{"formula": "chlorargyrite (silver chloride)", "case": "(110) biaxial strain, ε = +1.5%", "xc": "HSE06@PBE", "calculated band gap Eg [eV]": 2.3, "lab value": "unstrained AgCl (Fm-3m): band gap = 3.2 eV (indirect)"}
{"formula": "Y3AlP4", "sg": "#221", "xc": "PET-MAD-S 1.6 (machine-learned potential)", "lowest Γ-point phonon frequency excluding acoustic modes (imaginary reported as negative) [cm^-1]": -157.1}
{"formula": "ordered Zr0.5Ti0.5H", "sg": "#47", "case": "(010) biaxial strain, ε = +2%", "xc": "PW91", "DOS near EF (about ±0.2 eV) [states/eV per atom]": 0.621, "average Fermi velocity [10⁵ m/s]": 2.667}
{"formula": "ordered Ge0.75Si0.25O2", "sg": "#3", "case": "(001) biaxial strain, ε = -0.5%", "xc": "rigid-ion Morse (force field)", "mean atomic volume [A^3/atom]": 9}
{"formula": "TiWAl6", "sg": "#123", "case": "(001) biaxial strain, ε = -2.4%", "xc": "PBE", "calculated band gap Eg [eV]": 0.0}
{"formula": "AgIn2Sn2", "sg": "I4/mmm", "xc": "optB88-vdW", "mean atomic volume [A^3/atom]": 26}
{"formula": "Ni8In3Bi", "sg": "#187", "case": "at 6 gigapascals", "xc": "PBEsol", "DOS near EF (about ±0.4 eV) [states/eV per atom]": 0.705}
{"formula": "cubic germanium monosulfide", "sg": "#225", "xc": "SCAN", "mean atomic volume [A^3/atom]": 20, "lab value": "GeS (Pnma): volume = 20.54 Å³/atom (diffraction)"}
{"formula": "CaHfO2S", "sg": "P4/mmm", "xc": "SevenNet-l3i5 (machine-learned potential)", "mean atomic volume [A^3/atom]": 17}
{"formula": "ordered Ta0.25Nb0.75N", "sg": "#25", "xc": "PBE", "DOS near EF (about ±0.2 eV) [states/eV per atom]": 0.203}
{"formula": "ordered Si0.5Ge0.5", "sg": "#164", "case": "(11-20) biaxial strain, ε = +2.4%", "xc": "GFN1-xTB (tight binding)", "total energy per atom referenced to zero strain [meV atom⁻¹]": 12.16, "avg. in-plane stress (+ = tension) [GPa]": 3.420}
{"formula": "Ho2Cr2O7", "sg": "#88", "xc": "PBE+U", "a-axis length [Å]": 7.091, "cell length c [Å]": 10.01}
{"formula": "NiAs-type TiAs", "sg": "P63/mmc", "xc": "r2SCAN", "remark": "without LO-TO splitting", "highest optical phonon frequency at Γ [cm^-1]": 270}
{"formula": "Na3V6N11", "sg": "P4bm", "case": "-3% uniaxial strain along [100]", "xc": "PBEsol", "me* [mₑ]": 1.64}
{"formula": "Cd2Zn2S3Se", "sg": "#156", "xc": "PET-OMat-S (machine-learned potential)", "second-order elastic constant C44 [GPa]": 20.37, "Poisson's ratio (Voigt–Reuss–Hill average)": 0.322, "longitudinal wave velocity of the polycrystalline aggregate [km s⁻¹]": 4.289, "aggregate shear-wave velocity VS [km s⁻¹]": 2.198, "ΘD (elastic) [K]": 254.3}
{"formula": "Cs2Mn2O3", "sg": "P21/c", "xc": "PBE+U", "formation enthalpy [eV/atom]": -1.6}
{"formula": "VTaO4", "sg": "#65", "case": "(100) biaxial strain, ε = +1%", "xc": "LDA", "calculated band gap Eg [eV]": 0.0}
{"formula": "InGaAsSb", "sg": "#25", "case": "(010) biaxial strain, ε = -0.75%", "xc": "r2SCAN", "mean atomic volume [A^3/atom]": 28}
{"formula": "B2CS", "sg": "#160", "case": "(11-20) biaxial strain, ε = -1.2%", "xc": "PBEsol", "lattice strain Δd/d0 of the (11-20) planes [%]": 0.350}
{"formula": "ordered GaSe0.5S0.5", "sg": "#186", "case": "uniaxial strain ε = +2% along [1-100]", "xc": "SevenNet-l3i5+D3(BJ) (machine-learned potential)", "mean atomic volume [A^3/atom]": 23}
{"formula": "delta2-molybdenum mononitride", "case": "(0001) biaxial strain, ε = +0.5%", "xc": "PBE", "a-axis length [Å]": 2.869, "cell length c [Å]": 5.673, "density [g/cm³]": 9.029, "mean nearest-neighbour distance [Å]": 2.181, "shortest N–neighbor distance in the first coordination shell [Å]": 2.181, "longest center-to-vertex distance in the N coordination polyhedron [Å]": 2.181, "lab value": "unstrained MoN (hexagonal): density = 9.2 g/cm³ (298 K)"}
{"formula": "NbOCl3", "sg": "P42/mnm", "case": "-2.4% biaxial strain in the (001) plane", "xc": "PBE0", "calculated band gap Eg [eV]": 4.3}
{"formula": "Cs2PbF6", "sg": "#225", "xc": "PBE", "formation enthalpy [eV/atom]": -2.4}
{"formula": "NaPb2ReO6", "sg": "#225", "xc": "PBEsol", "formation enthalpy [eV/atom]": -1.4}